Simulation summary

As measured, LaSb (Fm-3m) has a formation enthalpy of -261.1 kJ/mol (300 K, direct-reaction isoperibol calorimetry). When rock salt lanthanum antimonide is calculated with PBEsol, the formation energy is -1.25 eV per atom. When Hf2ZrZnN in Cmcm, No. 63 is calculated with r²SCAN+rVV10, the formation energy is -1.02 eV per atom. When Re3Ru in Imm2 is calculated with r²SCAN, the formation energy is -0.06 eV per atom. We ran r²SCAN+rVV10 on Ba2VN3 in Cc, No. 9 and found that its formation energy is -1.20 eV per atom. When RbAu3Te2 in P-3m1 is calculated with r²SCAN, the formation energy is -0.41 eV per atom. We ran r²SCAN on BaPdBi in P63/mmc, No. 194 and found that its formation energy is -0.85 eV per atom. We ran r²SCAN+rVV10 on NaBP2O7 in Aem2, No. 39 and found that its formation energy is -2.43 eV per atom. When LiAs3O4Cl2 in Cc, No. 9 is calculated with r²SCAN+rVV10, the formation energy is -1.38 eV per atom.